Mo (molybdenum)
functional: HSE06+D3
a-axis length: 3.099 angstrom
experimental value: a = 3.147 Å (bcc, 293 K)

cubic lanthanum dihydride
functional: DFT (LDA)
a-axis length: 5.557 angstrom
experimental value: a = 5.663 Å (fluorite)

hexagonal YCo<sub>3</sub>B<sub>2</sub> (space group P6/mmm, no. 191)
functional: r2SCAN0
a-axis length: 5.192 angstrom
unit-cell parameter c: 2.953 angstrom
experimental value: a = 5.033 Å (298 K)

wulfenite (lead(II) molybdate)
functional: optB86b-vdW
a-axis length: 5.455 angstrom
unit-cell parameter c: 12.103 angstrom
experimental value: a = 5.42, c = 12.1 Å (wulfenite)

orthorhombic KCN (potassium cyanide) (space group Pmmn, no. 59)
functional: MS2
a-axis length: 4.210 angstrom
cell length b: 6.097 angstrom
unit-cell parameter c: 5.293 angstrom
experimental value: a = 4.2 Å (neutron diffraction, on the paper's own axes)

K2Ca(CO3)2 (space group R-3m)
functional: optB88-vdW
a-axis length: 5.401 angstrom
unit-cell parameter c: 17.817 angstrom
experimental value: a = 5.382, c = 18.156 Å (bütschliite)

B2 TiCo (space group Pm-3m, no. 221)
functional: r2SCAN+rVV10
a-axis length: 2.979 angstrom
experimental value: a = 2.986 Å (powder, X-ray diffraction)

L21 Ni<sub>2</sub>NbGa
functional: PBE0
a-axis length: 5.926 angstrom
experimental value: a = 5.958 Å (Cu2MnAl type)

CrCl3 (space group C2/m)
functional: r2SCAN0
a-axis length: 6.001 angstrom
cell length b: 10.391 angstrom
unit-cell parameter c: 6.361 angstrom
β: 107.68 °
experimental value: a = 5.96, b = 10.319, c = 6.116 Å (monoclinic, powder, 293 K, neutron diffraction, on the paper's own axes)

3R-LaCuO<sub>2</sub>
functional: revTPSS
a-axis length: 3.852 angstrom
unit-cell parameter c: 16.899 angstrom
experimental value: a = 3.833, c = 17.092 Å (delafossite)

orthorhombic Cs<sub>2</sub>HgSn<sub>3</sub>S<sub>8</sub> (space group P2<sub>1</sub>2<sub>1</sub>2<sub>1</sub>, no. 19)
functional: r2SCAN+D4
a-axis length: 7.724 angstrom
cell length b: 12.414 angstrom
unit-cell parameter c: 18.023 angstrom
experimental value: a = 7.667, b = 12.341, c = 17.901 Å (293 K, diffraction, on the paper's own axes)

cubic BN (boron nitride) (space group F-43m, no. 216)
functional: SCAN
a-axis length: 3.605 angstrom
experimental value: a = 3.62 Å (cubic)

tetragonal FeGa<sub>3</sub> (iron trigallide) (space group P4<sub>2</sub>/mnm, no. 136)
functional: r2SCANh
a-axis length: 6.166 angstrom
unit-cell parameter c: 6.461 angstrom
experimental value: a = 6.265, c = 6.559 Å (295 K, X-ray powder diffraction)

HfAu3 (space group Pmmn)
functional: revPBE
a-axis length: 4.887 angstrom
cell length b: 6.145 angstrom
unit-cell parameter c: 4.981 angstrom

monoclinic LaSbS<sub>2</sub>Br<sub>2</sub> (space group P2<sub>1</sub>/c, no. 14)
functional: r2SCAN+D3
a-axis length: 8.791 angstrom
cell length b: 9.237 angstrom
unit-cell parameter c: 17.263 angstrom
β: 104.41 °

cubic Ru<sub>3</sub>Sn<sub>7</sub> (space group Im-3m, no. 229)
functional: r2SCAN+D4
a-axis length: 9.368 angstrom
experimental value: a = 9.351 Å (Ir3Sn7 type (D8f))

orthorhombic Cs<sub>2</sub>CdSn<sub>3</sub>Se<sub>8</sub> (space group P2<sub>1</sub>2<sub>1</sub>2<sub>1</sub>, no. 19)
functional: PBE+D3
a-axis length: 7.956 angstrom
cell length b: 12.600 angstrom
unit-cell parameter c: 18.529 angstrom
experimental value: a = 7.934, b = 12.734, c = 18.539 Å (293 K, diffraction, on the paper's own axes)

C15 ZrZn<sub>2</sub>
functional: r2SCAN+D3
a-axis length: 7.305 angstrom
experimental value: a = 7.396 Å (MgCu2 (C15) type, at 35 at.% Zr)

tetragonal Pb<sub>2</sub>MnO<sub>4</sub> (space group P-42<sub>1</sub>c, no. 114)
functional: PBE+D3
a-axis length: 12.845 angstrom
unit-cell parameter c: 5.161 angstrom
experimental value: a = 12.773, c = 5.142 Å (diffraction)

Na2Ti6O13 (space group C2/m)
functional: vdW-DF3-opt2
a-axis length: 15.090 angstrom
cell length b: 3.734 angstrom
unit-cell parameter c: 9.209 angstrom
β: 98.79 °

GaSb (gallium(III) antimonide)
functional: r2SCAN+D4
a-axis length: 6.105 angstrom
experimental value: a = 6.096 Å (zincblende, 298 K)

CsB3O5 (space group P212121)
functional: DFT-HSE06
a-axis length: 6.016 angstrom
cell length b: 8.470 angstrom
unit-cell parameter c: 9.918 angstrom
experimental value: a = 6.18, b = 8.48, c = 9.17 Å (diffraction, on the paper's own axes)

orthorhombic BaHgSe<sub>2</sub> (space group Pmc2<sub>1</sub>, no. 26)
functional: PBE+D3
a-axis length: 4.362 angstrom
cell length b: 14.882 angstrom
unit-cell parameter c: 7.584 angstrom
experimental value: a = 4.358, b = 14.881, c = 7.59 Å (153 K, diffraction, on the paper's own axes)

PbVO2(SeO3)F (space group Pbca)
functional: rVV10
a-axis length: 8.206 angstrom
cell length b: 13.051 angstrom
unit-cell parameter c: 9.902 angstrom
experimental value: a = 8.147, b = 13.026, c = 9.812 Å (293 K, diffraction, on the paper's own axes)